Q: What does r2SCAN+rVV10 give for the (001) face of Rb₄NaLa₂TaO₈ (space group Cmce, No. 64)?
A: The ionization energy (IE) calculated with a semilocal XC functional is 1.11 eV and the electron affinity χ from a semilocal functional is -2.18 eV.

Q: What does r2SCAN+rVV10 give for the (0001) face of AlAsO₄ (space group R3̄, No. 148)?
A: The ionization energy (IE) calculated with a semilocal XC functional is 9.44 eV and the electron affinity χ from a semilocal functional is 6.57 eV.

Task: estimate the r2SCAN+rVV10 result for the (010) face of potassium copper aluminum arsenide K₂CuAlAs₂ (space group Ibam, No. 72).
Answer: ionization energy (IE) calculated with a semilocal XC functional 1.50 eV and electron affinity χ from a semilocal functional 0.50 eV

Q: What does DFT-r2SCAN give for the (112̄0) face of Ca₃TeO₆ (space group R3̄, No. 148) (remark: from the mean of two faces 0.8 eV apart; about 1.5 eV less on a face of like energy)?
A: The ionization energy (IE) calculated with a semilocal XC functional is 5.57 eV and the electron affinity χ from a semilocal functional is 1.68 eV.

Task: estimate the r2SCAN+rVV10 result for the (001) face of RaBa(O₂)₂ (space group P4/nmm, No. 129).
Answer: ionization energy (IE) calculated with a semilocal XC functional 4.36 eV and electron affinity χ from a semilocal functional 1.63 eV

Q: What does DFT-r2SCAN give for the (001) face of Ba₃SrBi₂RhIrO₁₀ (space group C2, No. 5) (remark: from the mean of two faces 0.4 eV apart)?
A: The ionization energy (IE) calculated with a semilocal XC functional is 2.46 eV and the electron affinity χ from a semilocal functional is 1.87 eV.

Q: What does r2SCAN+rVV10 give for the (010) face of potassium sulfide K₂S (space group Pnma, No. 62) (atoms: as cut)?
A: The ionization energy (IE) calculated with a semilocal XC functional is 4.33 eV and the electron affinity χ from a semilocal functional is 1.41 eV.

Task: estimate the r2SCAN+rVV10 result for the (01-11) surface of PtTh2N2 (space group P-3m1).
Answer: ionization energy (IE) calculated with a semilocal XC functional 4.31 eV and electron affinity χ from a semilocal functional 3.75 eV

Q: What does r2SCAN+rVV10 give for the (010) face of scandium chromium molybdenum oxide Sc₂CrMo₂O₁₂ (space group Fmm2, No. 42)?
A: The ionization energy (IE) calculated with a semilocal XC functional is 8.98 eV and the electron affinity χ from a semilocal functional is 7.25 eV.

Task: estimate the r2SCAN+rVV10 result for the (001) face of zirconium tungsten oxide ZrW₂O₈ (space group C2, No. 5).
Answer: ionization energy (IE) calculated with a semilocal XC functional 9.02 eV and electron affinity χ from a semilocal functional 7.28 eV

Q: What does r2SCAN+rVV10 give for the (0001) surface of Sr2(CN2)F2 (space group P-3m1)?
A: The ionization energy (IE) calculated with a semilocal XC functional is 5.33 eV and the electron affinity χ from a semilocal functional is 1.30 eV.

Task: estimate the r2SCAN+rVV10 result for the (0001) surface of Y2ScO3(OH)Se (space group R-3m).
Answer: ionization energy (IE) calculated with a semilocal XC functional 3.00 eV and electron affinity χ from a semilocal functional 0.58 eV

Task: estimate the r2SCAN+rVV10 result for the (001) face of Bi₆MoO₉Cl₆ (space group C2/m, No. 12).
Answer: ionization energy (IE) calculated with a semilocal XC functional 8.47 eV and electron affinity χ from a semilocal functional 5.99 eV

Q: What does DFT-r2SCAN give for the (21-34) surface of Y3ScO6 (space group R-3) (remark: about 0.3 eV less on a face of like energy)?
A: The ionization energy (IE) calculated with a semilocal XC functional is 5.53 eV and the electron affinity χ from a semilocal functional is 0.34 eV.

Task: estimate the r2SCAN+rVV10 result for the (001) face of CaHg₃Cd₃O₆(OH)Cl (space group C2/m, No. 12) (against: GaN).
Answer: ionization energy (IE) calculated with a semilocal XC functional 8.50 eV and electron affinity χ from a semilocal functional 7.58 eV

Q: What does DFT-r2SCAN give for the (110) face of Li₃PO₄ (space group I4̄2m, No. 121)?
A: The ionization energy (IE) calculated with a semilocal XC functional is 5.98 eV and the electron affinity χ from a semilocal functional is -0.83 eV.

Q: What does r2SCAN+rVV10 give for the (001) face of orthorhombic RbClO₄?
A: The ionization energy (IE) calculated with a semilocal XC functional is 7.63 eV and the electron affinity χ from a semilocal functional is 0.96 eV.

Q: What does r2SCAN+rVV10 give for the (0001) face of Ti(SO₄)(SeO₃) (space group P3̄, No. 147)?
A: The ionization energy (IE) calculated with a semilocal XC functional is 5.99 eV and the electron affinity χ from a semilocal functional is 3.17 eV.

Q: What does r2SCAN+rVV10 give for the (0001) face of CrB₆O₁₂ (space group R3̄, No. 148)?
A: The ionization energy (IE) calculated with a semilocal XC functional is 8.15 eV and the electron affinity χ from a semilocal functional is 6.62 eV.

Q: What does r2SCAN+rVV10 give for the (111) face of cubic Rb₂Te?
A: The ionization energy (IE) calculated with a semilocal XC functional is 3.47 eV and the electron affinity χ from a semilocal functional is 1.26 eV.
Experiment gives Rb2Te (phase not stated) an ionisation energy of 3.7 eV (photoemission threshold) and an electron affinity of 0.5 eV.

Q: What does r2SCAN+rVV10 give for the (001) face of copper niobium fluoride CuNbF₈ (space group P1̄, No. 2)?
A: The ionization energy (IE) calculated with a semilocal XC functional is 10.33 eV and the electron affinity χ from a semilocal functional is 8.37 eV.

Task: estimate the r2SCAN+rVV10 result for the (101) face of anatase (TiO₂).
Answer: ionization energy (IE) calculated with a semilocal XC functional 7.60 eV and electron affinity χ from a semilocal functional 5.09 eV
In the lab, the (101) surface of TiO2 (I41/amd) shows an ionisation energy of 8.07 eV ((101) face, photoelectron spectroscopy). In the lab, TiO2 (anatase, I41/amd) shows an electron affinity of 3.9 eV.

Q: What does DFT-r2SCAN give for the (100) surface of CsY2CuTa4O14 (space group P21/c)?
A: The ionization energy (IE) calculated with a semilocal XC functional is 2.11 eV and the electron affinity χ from a semilocal functional is 0.54 eV.

Q: What does r2SCAN+rVV10 give for the (0001) face of Hg₃SiS₂F₆ (space group P3̄m1, No. 164)?
A: The ionization energy (IE) calculated with a semilocal XC functional is 8.26 eV and the electron affinity χ from a semilocal functional is 4.72 eV.